With hybrid DFT (HSE06), we obtain for Cd3SnSeTe3 (space group R3m) (fixed Mg3SnSeTe3 cell) a N(E) within ~0.2 eV of EF of 0.119 states/eV per atom.

Calculations on intermetallic Co4Rh (space group I4/m) (at p = 4 GPa) with PBEsol+DMFT yield a theoretical band gap of 0.00 eV.

Calculations on ordered SrTe0.75S0.25 (space group Pm-3m) (ε = +2% along [001], all other strain components zero) with PBE0 yield a theoretical band gap of 3.50 eV.

With hybrid DFT (HSE06), we obtain for intermetallic Sc3Pd2GaSn3 (space group P-6) a theoretical band gap of 0.00 eV.

With SCAN+rVV10, we obtain for the hafnium gallium nitride Hf8GaN4 (space group I4/m) a N(E) within ~0.4 eV of EF of 0.447 states/eV per atom.

Calculations on the rubidium nickel hydride Rb2NiH4 (space group I4/mmm) with PET-OMat-S (machine-learned potential) yield a formation enthalpy of -0.18 eV per atom.

Calculations on Rh4Cu2In2BC (space group I4/mmm) (applied [110]–[001] shear of +6.75%) with DFT (r2SCAN) yield a N(E) within ~0.2 eV of EF of 0.304 states/eV per atom, an energy relative to the unstrained structure of 5.650 meV per atom and a τ of 2.196 GPa.

With PET-OMat-S (machine-learned potential), we obtain for the hafnium indium carbide Hf2In2C (space group R-3m) ((0001) in-plane biaxial strain of +1.5%) a mean atomic volume of 20.2 A^3/atom.

Calculations on intermetallic TiNbRh6Tl4 (space group Cmmm) with hybrid DFT (HSE06) yield a N(E) within ~0.4 eV of EF of 0.387 states/eV per atom.

Calculations on La2In2Ge2O (space group I4/mmm) (on the lattice of La2Y2Ge2O) with SevenNet-0 (machine-learned potential) yield a K0 of 50 GPa.

Calculations on the titanium palladium silicide TiPdSi (space group Pnma) with MACE-MPA-0 (machine-learned potential) yield a mean atomic volume of 14.9 A^3/atom.

With DFT (PBEsol), we obtain for In5Ga2PSb6 (space group R3m) ((0001) in-plane biaxial strain of -1%) a mean atomic volume of 31.1 A^3/atom.

With DFT (r2SCAN), we obtain for Ta2NbGe2 (space group P4/mbm) a N(E) within ~0.2 eV of EF of 0.577 states/eV per atom.

Calculations on intermetallic Ru7RhNi2 (space group P3m1) with PET-OMat-S (machine-learned potential) yield a mean atomic volume of 13.3 A^3/atom.

Calculations on MgHg2ZnTe4 (space group R3m) (R3m order with 20% unlike pairs) with hybrid DFT (HSE06) yield a theoretical band gap of 0.83 eV.

With DFT (LDA), we obtain for Sc3CoAg2 (space group Cmmm) (+1.2% biaxial strain in the (001) plane) a N(E) within ~0.4 eV of EF of 0.771 states/eV per atom, an energy relative to the unstrained structure of 1.920 meV per atom and a direction-averaged in-plane stress σip (positive for tension) of 1.620 GPa.

With DFT (LDA), we obtain for ordered Sn0.5Ge0.5 (space group Amm2) (ε = -1.5% along [100], all other strain components zero) (remark: doubtful) an energy relative to the unstrained structure of 2.070 meV per atom.

With DFT (r2SCAN), we obtain for intermetallic V2W3Sn (space group Cmmm) a N(E) within ~0.2 eV of EF of 0.594 states/eV per atom.

Calculations on La2GeCl2 (space group R-3m) with rev-vdW-DF2 yield a CBM effective mass of 0.35 m₀.

Calculations on B6NP5 (space group Pmm2) ((001) in-plane biaxial strain of +3%) with WC yield a theoretical band gap of 0.72 eV.

Calculations on TaSi2 (space group C2/m) (on the lattice of TaAs2) with DFT (PBEsol) yield a N(E) within ~0.2 eV of EF of 0.581 states/eV per atom.

Calculations on Pt5PdSe12 (space group C2/m) with r²SCAN+D3(BJ) yield a N(E) within ~0.4 eV of EF of 0.198 states/eV per atom.

Calculations on intermetallic WRu2Zn (space group P4/mmm) (fixed WCo2Zn cell) with PBEsol+SOC yield a N(E) within ~0.2 eV of EF of 0.882 states/eV per atom.

Calculations on RbSeO2F (space group P21/m) (+0.8% biaxial strain in the (001) plane) with MACE-MPA-0 (machine-learned potential) yield an energy relative to the unstrained structure of 0.325 meV per atom and a direction-averaged in-plane stress σip (positive for tension) of 0.282 GPa.

With DFT (r2SCAN), we obtain for Ru2BiO6 (space group P-31m) (+3% biaxial strain in the (0001) plane) (remark: doubtful: two programs disagree under PBEsol) an absorption index k at 589 nm of 0.711.

In experiments on WTe2 (1T'), the band gap is 0.06 eV (monolayer, film, epitaxial, approximate, spin-orbit gap, STS and ARPES). Calculations on 2H-WTe2 (space group P63/mmc) with hybrid DFT (HSE06) yield a theoretical band gap of 1.26 eV.

Calculations on intermetallic Cr13CoIr2 (space group P4/mmm) (fixed Fe13CoIr2 cell) with MACE-MPA-0 (machine-learned potential) yield an arithmetic mean of the Voigt and Reuss shear moduli of 95.68 GPa, an isotropic Young's modulus in the Voigt–Reuss–Hill (VRH) scheme of 240.5 GPa, an elastic stiffness coefficient c11 of 263.4 GPa, an elastic stiffness coefficient c12 of 116.4 GPa, an elastic stiffness coefficient c13 of 113.0 GPa and an elastic stiffness coefficient c33 of 271.5 GPa.

Measurements on unstrained CBr2Se4 (Pna21) find a volume of 26.82 Å³/atom (diffraction). With rVV10, we obtain for CBr2Se4 (space group Pna21) (+0.75% strain applied along the [010] axis) (remark: doubtful: it relaxed to a cell whose proportions differ from the given one's by over 8%) a mean atomic volume of 27.1 A^3/atom.

With vdW-DF-C09, we obtain for ordered Cd0.5Hg0.5Se (space group R-3m) a N(E) within ~0.4 eV of EF of 0.382 states/eV per atom.

With BEEF-vdW, we obtain for C22H10Cl4N2 (space group P-1) (at 3 GPa) (remark: doubtful) a directionally averaged hole effective mass (harmonic mean) of 2.483 m₀.

With DFT (PBEsol), we obtain for intermetallic Ti2Pt3Ni3 (space group Pmmm) (-1% strain applied along the [010] axis) an energy relative to the unstrained structure of 1.113 meV per atom and a uniaxial stress (tension positive) of -2.461 GPa.

Calculations on the hafnium indium nitride Hf2InN (space group P63/mmc) with SevenNet-0 (machine-learned potential) yield a lowest optical phonon frequency at Γ (imaginary shown as negative) of 30.73 cm-1.